DFT results

1. W5Ge4Si6 (Cm): DFT (r2SCAN) density of states within about 0.4 eV of the Fermi level 0.138 states/eV per atom
2. 2H-SiC, wurtzite starting geometry: rev-vdW-DF2 energy relative to the P3m1 structure -788.4 meV/atom
3. RuSrO3 (Imma): HSEsol magnetic moment 0.40 μB/atom [measured: RuSrO3 (Pnma): net moment = 0.324 μB/atom (roughly, extrapolated to 0 K, by SQUID magnetometry, on a single crystal)]
4. AlCuNBr (R3m): vdW-DF-cx density of states within about 0.2 eV of the Fermi level 0.393 states/eV per atom, mean Fermi velocity 3.218 10⁵ m/s
5. GeSi2 (P-3m1), +3.6% (0001) biaxial strain: PBE0 computed smallest direct gap 1.744 eV
6. HfSiO4 (Fmmm), +2.4% biaxial strain parallel to (100), zero out-of-plane strain: DFT-PBEsol (remark: doubtful) hole mass (harmonic mean over directions) 1.753 m_e, energy relative to the unstrained cell 16.33 meV/atom
7. Ge2PBr, 2D form, +1% in-plane biaxial strain: DFT-PBEsol electron effective mass 0.17 m_e
8. Ga2IrLi (Fm-3m), -1.5% (001) biaxial strain: SevenNet-0 (machine-learned potential) energy relative to the unstrained cell -0.304 meV/atom, mean in-plane stress, positive in tension 0.222 GPa